Computed values

| Formula | Space group | System | Functional | Result | measured |
|---|---|---|---|---|---|
| Zr2Se3Te | P3m1 | - | rev-vdW-DF2 | B$_{0}$ 32 GPa | - |
| A-type Y$_{2}$O$_{3}$ | #164 | ε_[1-100] = +2.25%, uniaxial | DFT-r2SCAN | average volume per atom 13.6 Å³ per atom | unstrained Y2O3 (Ia-3): volume 14.81 Å³/atom (diffraction) |
| Ga$_{2}$Sc$_{2}$La | #139 | - | AM05 | D(E) averaged from about 0.2 eV below to about 0.2 eV above E$_{F}$ 0.834 states/eV per atom | - |
| ordered Mg$_{0.5}$Cd$_{0.5}$Se$_{0.5}$S$_{0.5}$ | #25 | under biaxial strain of -0.75% in the (001) plane | HSE03 | minimum optical phonon frequency ω$_{min}$ at the Γ point (imaginary modes negative) 36.69 cm⁻¹ | - |
| AgCu$_{5}$Pt$_{2}$La$_{4}$ | #42 | - | DFT-r2SCAN | average volume per atom 21.7 Å³ per atom | - |
| In4BAsP2Sb2 | Cm | - | PET-MAD-S 1.6+D3(BJ) (machine-learned potential) | average volume per atom 25.6 Å³ per atom | - |
| Ag$_{2}$CaAs$_{2}$ | #164 | - | DFT-r2SCAN | bulk resistivity × MFP, c direction 17.16 10⁻¹⁶ Ω m² | - |
| HfCdN$_{2}$ | #122 | using the ZnHfN$_{2}$ cell parameters | DFT-PBEsol | minimum optical phonon frequency ω$_{min}$ at the Γ point (imaginary modes negative) 61.81 cm⁻¹; average high-frequency dielectric constant 6.974; static refractive index n(0) averaged over directions 2.641; Δn (n$_{e}$ − n$_{o}$) 0.086 | - |